First-principles data

Q: What does HSE06 give for Al6WO12 (space group R-3) (remark: doubtful)?
A: The electron band mass is 5.91 m0.

Q: What does r²SCAN give for orthorhombic Ti3Sn?
A: The length of lattice vector a is 5.733 angstrom, the b is 10.49 angstrom, the c is 4.735 angstrom, the mass per unit volume is 6.117 g/cc, the mean NN distance is 2.818 angstrom and the average nearest-neighbor distance around Sn (CN = 12) is 2.940 angstrom.
Experimentally, it has a = 5.87, b = 10.37, c = 4.76 Å (93 K, powder X-ray diffraction, on the paper's own axes). Experimentally, Ti3Sn (P63/mmc) has a density of 6 g/cm³.